| formula | space group | case | theory | remark | result | experiment |
|---|---|---|---|---|---|---|
| Cr-Ga compound Cr3Ga | Pm-3n, no. 223 | manganese incorporated on the chromium sublattice (MnCr), 1 of 24 replaced | r²SCAN | doubtful | near-Fermi-level density of states (DOS, window half-width ≈ 0.4 eV) 0.657 states/eV per atom | - |
| TiSiO4 | C2/m | (100) surface, 4.4 Å film | r²SCAN | - | average nearest-neighbor distance 1.785 Å; slab thickness d between the centres of the outermost atoms 3.084 Å; shortest nearest-neighbor distance 1.713 Å | - |
| mercury cadmium selenide (HgCdSe2) | P3m1, no. 156 | (11-20) face, 6.6 Å slab | HSEsol | - | IP 6.33 eV | - |
| Mn2SeTe | Cm, no. 8 | - | r2SCAN+rVV10 | - | theoretical width of the largest electronic gap close to EF 1.640 eV; theoretical occupied-unoccupied gap 1.640 eV | Mn2SeTe (alloy, P63mc): band gap = 2.7 eV (film, UV-visible optical transmission) |